With r2SCAN+rVV10, we obtain for tetragonal HfGeO₄ (I4₁/a) an electrons' distance to the next band at their edge of 0.79 eV, a holes' least distance to the next band, among the states near their edge of 0.00 eV, a hole mass in the lightest direction of 2.30 mₑ, a hole mass in the heaviest direction of 30.52 mₑ, a distance from the holes' edge to the other spin's of 0.00 eV and a holes' distance to the next band at their edge of 0.00 eV.
With HSE06+D3, we obtain for tetragonal ordered Mg₀.₈Cd₀.₂Te (I4/m) a theoretical least direct gap of 0.87 eV, a theoretical band gap with spin-orbit coupling of 0.39 eV, a density of 5.63 g/cm³ and an energy above competing phases of 42 meV/atom.
With PBEsol ΔSCF, scaled to measurement, we obtain for olivine-type NaLuSiO₄ an estimated energy of Ce³⁺'s lowest 4f-5d absorption of 3.51 eV.
Calculations on BaAl2C2 (I4/mcm) with HSE06 yield a theoretical least direct gap of 1.51 eV and a theoretical band gap with spin-orbit coupling of 1.35 eV.
With r2SCAN+rVV10, we obtain for the (110) surface plane of orthorhombic RhZn₂Ga (Cmme) a surface energy of 1.44 J/m².
With G0W0 from r2SCAN (with r2SCAN's spin-orbit coupling added), we obtain for monoclinic Zn₃Sn(CN₂)₄ (C2) a theoretical least direct gap by G0W0 with spin-orbit coupling of 4.59 eV and a theoretical excess of the least direct gap over the band gap by G0W0 with spin-orbit coupling of 0.24 eV.
With the study of doping limits (r2SCAN+rVV10, against HSE06's band edges), we obtain for KAl5Sb4Te2 (I-4m2) a p-type doping limit above the valence-band top of -0.06 eV, a n-type doping limit below the conduction-band bottom of 0.13 eV and a lower doping limit of -0.06 eV.
Calculations on orthorhombic Al₂SnO₄ (Ama2) with r2SCANh yield a theoretical least direct gap of 4.73 eV, a theoretical band gap with spin-orbit coupling of 4.68 eV, a density of 4.02 g/cm³ and an energy above competing phases of 93 meV/atom.
With r2SCAN, we obtain for orthorhombic PtGaSe (Pmn2₁) a density of 9.92 g/cm³, a cohesive energy of 4.18 eV/atom and a states at Fermi level of 0.42 per eV per atom.
With r2SCAN, we obtain for the (210) surface of NbNi4As2 (P42/mnm) (no spin) a work function of 4.25 eV.
With HSE06, we obtain for monoclinic TbEr₃Br₆ (P2/m) (remark: 4f levels left out) a theoretical band gap of 1.25 eV.
Calculations on NiGeS (Pca21) with r2SCAN yield a volume of 14.8 Å³ per atom.